DFT results

| Formula | Symmetry | experimental value | Method | Result |
|---|---|---|---|---|
| RbMgPdCl6 | C2 | - | r2SCAN+rVV10 | computed least direct gap 0.79 eV |
| Cs2Cd2F7 | C2/m, monoclinic | - | HSE06 | computed least direct gap 0.25 eV |
| C14H17N5O | P-1 | - | r2SCAN+rVV10 | computed least direct gap 2.45 eV |
| cubic Sc2O3 | - | band gap 5.7 eV | GW (G0W0 from r2SCAN) | computed least direct gap 6.51 eV; quasiparticle weight at valence top 0.77; quasiparticle weight at conduction bottom 0.80 |
| CaAg2CoF6 | P21/c | - | HSE06 | computed least direct gap 3.21 eV |
| LiCu2O2 | Pnma, orthorhombic | - | r2SCAN | computed least direct gap 1.02 eV |
| Ti2Ru3As2 | R3m, rhombohedral | - | r2SCAN | computed least direct gap 0.58 eV |
| Ca(SeH)I | P6_3mc, hexagonal | - | HSE06 | computed least direct gap 4.77 eV; computed band gap with spin-orbit coupling 4.26 eV; computed least direct gap with spin-orbit coupling 4.51 eV |
| Cs4U3Mo3O20 | P1, triclinic | - | HSE06 | computed least direct gap 4.19 eV; computed band gap with spin-orbit coupling 3.70 eV; computed least direct gap with spin-orbit coupling 3.70 eV |
| C7H12Cl3CuNO | P-1, triclinic | - | HSE06 | computed least direct gap 3.44 eV |
| CuTaO3 | Pnma, orthorhombic | CuTaO3 (R-3c): band gap 2.23 eV (powder, diffuse reflectance) | HSE06 | computed least direct gap 2.22 eV; computed band gap with spin-orbit coupling 2.03 eV; computed least direct gap with spin-orbit coupling 2.09 eV |
| C40 CrSi2 | P6_222, hexagonal | smallest direct gap 0.67 eV (optical absorption) | GW (G0W0 from r2SCAN) | computed least direct gap 0.75 eV; quasiparticle weight at valence top 0.71; quasiparticle weight at conduction bottom 0.71 |